DFT results

DFT (LDA) gives trigonal ordered GaP0.5Sb0.5 (P3m1) (remark: without LO-TO splitting) a top zone-centre optical mode of 352 1/cm.

DFT-PBE predicts that BaSrCl4 (P4/mmm) (remark: without LO-TO splitting) has a top zone-centre optical mode of 196 1/cm.

MACE-MPA-0 (machine-learned potential) gives trigonal YLuO3 (P3m1) (remark: without LO-TO splitting) a top zone-centre optical mode of 493 1/cm.

As measured, unstrained Sb (R-3m) has a highest zone-centre phonon of 155.8 cm⁻¹ (single crystal, 7 K, femtosecond pump-probe reflectivity). PBE+D3 predicts that rhombohedral Sb (R-3m) ((0001) in-plane biaxial strain of +1.2%) (remark: without LO-TO splitting) has a top zone-centre optical mode of 142 1/cm.